DFT (LDA) run on CsRbFCl (P4mm, No. 99), [110] axis strained uniaxially by +1.5% finished: computed lowest direct bandgap = 4.466 eV
DFT-PBE run on Zn5SSe3Te (Imm2, No. 44), (001) in-plane biaxial strain of +1.6% finished: computed lowest direct bandgap = 0.974 eV
GW (G₀W₀@PBE) run on K2HF (P4/mmm, No. 123), (110) in-plane biaxial strain of +2% finished: computed lowest direct bandgap = 7.207 eV
HSE06@PBE run on Y2Si3P4O3 (P-421m) finished: computed lowest direct bandgap = 2.441 eV
DFT-PBE run on HfTi3O8 (Amm2, No. 38) finished: computed lowest direct bandgap = 3.034 eV
HSE06@PBE run on La3AgGeS7 (P63, No. 173), +2% equibiaxial strain in (0001), other strain components zero finished: computed lowest direct bandgap = 3.630 eV; vs expt.: unstrained La3AgGeS7 (hexagonal, P63): band gap = 2.5 eV
DFT-PBEsol run on InGaO3 (P63/mmc, No. 194), at the lattice parameters of LuGaO3 finished: computed lowest direct bandgap = 1.385 eV; vs expt.: unstrained InGaO3 (β-Ga2O3 type, C2/m): band gap = 3.3 eV (approximate)
rVV10 run on GaScCl6 (R3) finished: computed lowest direct bandgap = 3.185 eV
DFT-PBEsol run on Ga5AlN6 (P31m, No. 157) finished: computed lowest direct bandgap = 2.248 eV
GW (G₀W₀@PBEsol) run on rock-salt PbTe (Fm-3m, No. 225), (001) in-plane biaxial strain of -2% finished: computed lowest direct bandgap = 0.937 eV; vs expt.: unstrained PbTe (rocksalt, Fm-3m): smallest direct gap = 0.32 eV (300 K)
hybrid DFT (HSE06) run on La2ScAlO6 (P4/mmm), at 1.5 GPa finished: computed lowest direct bandgap = 4.375 eV
r²SCANh run on OsGa3 (P42/mnm, No. 136) finished: computed lowest direct bandgap = 1.633 eV
PBEsol0 run on Pb2HfTiO6 (Fm-3m, No. 225), +2.25% equibiaxial strain in (001), other strain components zero (remark: doubtful: the step to a band edge, which was taken from another method's bands, may not hold here) finished: computed lowest direct bandgap = 4.527 eV
DFT-PBEsol run on In3P2As (P3m1, No. 156), +1.5% equibiaxial strain in (0001), other strain components zero finished: computed lowest direct bandgap = 0.178 eV
WC run on MgZnO2 (P3m1, No. 156), +3.6% [0001] uniaxial strain, lateral dimensions fixed finished: computed lowest direct bandgap = 1.512 eV; vs expt.: MgZnO2 (alloy, P63mc): band gap = 4.5 eV (film)
hybrid DFT (HSE06) run on BaFe2TiO6 (R3, No. 146) finished: computed lowest direct bandgap = 3.059 eV, largest atomic spin magnetic moment = 4.109 Bohr magnetons
optB86b-vdW run on SnGeBi4Te8, sheet, -1% uniaxial strain in its plane, at right angles to a shortest lattice vector finished: computed lowest direct bandgap = 0.496 eV
GW (G₀W₀@LDA) run on tetragonal BaTiO3 (P4mm), +1% biaxial strain in the (001) plane, other dimensions held finished: computed lowest direct bandgap = 3.759 eV; vs expt.: unstrained BaTiO3 (tetragonal, P4mm): smallest direct gap = 3.13 eV (single crystal, 298 K, from k^2 extrapolation, optical absorption edge)
DFT (r2SCAN) run on YSc4InN6 (Amm2), +1.2% biaxial strain in the (001) plane finished: computed lowest direct bandgap = 1.451 eV
hybrid DFT (HSE06) run on HfSSe (P3m1, No. 156), shear strain of +4.5% between the [1-100] and [11-20] directions finished: computed lowest direct bandgap = 2.050 eV
PBE0@PBE run on w-BN (P63mc, No. 186), [0001] axis strained uniaxially by +1% finished: computed lowest direct bandgap = 10.65 eV; vs expt.: BN (hexagonal (h-BN), P63/mmc): smallest direct gap = 6.4 eV (film, 300 K, photocurrent spectroscopy)
HSE06@PBE run on Pb2CaI6 (P3m1, No. 156), +1.5% equibiaxial strain in (0001), other strain components zero finished: computed lowest direct bandgap = 2.988 eV
DFT (LDA) run on Sc4InN5 (R-3m), +1% uniaxial strain along [11-20] finished: computed lowest direct bandgap = 1.262 eV
BLYP run on Cu2O (Pn-3m, No. 224) finished: computed lowest direct bandgap = 0.504 eV; vs expt.: band gap = 2.17 eV (300 K, direct)
optB88-vdW run on In2O3 (Pnma) (remark: doubtful: the gap is so narrow that the bands may be crossed or inverted) finished: computed lowest direct bandgap = 0.135 eV; vs expt.: In2O3 (cubic, Ia-3): band gap = 2.8 eV
GW (G₀W₀@PBE) run on MgSiO3 (C2/m) finished: computed lowest direct bandgap = 7.500 eV; vs expt.: MgSiO3 (enstatite, Pbca): band gap = 8.8 eV (300 K, normal-incidence specular reflectance)
HSE06@PBE run on CuPt-ordered Ga2PAs finished: computed lowest direct bandgap = 1.810 eV; vs expt.: GaP0.5As0.5 (alloy, F-43m): smallest direct gap = 2.04 eV (polycrystal, 1e+17 carriers per cm³, 300 K, electroreflectance)
DFT (LDA) run on Ga3PSb2 (Imm2) finished: computed lowest direct bandgap = 0.179 eV
GW (G₀W₀@PBE) run on FeAsS (P21/c) finished: computed lowest direct bandgap = 1.167 eV; vs expt.: band gap = 0.78 eV
DFT-PBEsol run on La2SSe2 (P-6m2, No. 187), (10-10) in-plane biaxial strain of -1% finished: computed lowest direct bandgap = 1.496 eV
DFT-PBE run on MgCd2S2Se (P3m1) finished: computed lowest direct bandgap = 1.399 eV
HSE06@PBE run on rutile GeO2 (P42/mnm), +2.25% shear strain between [100] and [001] finished: computed lowest direct bandgap = 2.958 eV; vs expt.: unstrained GeO2 (rutile, P42/mnm): band gap = 4.68 eV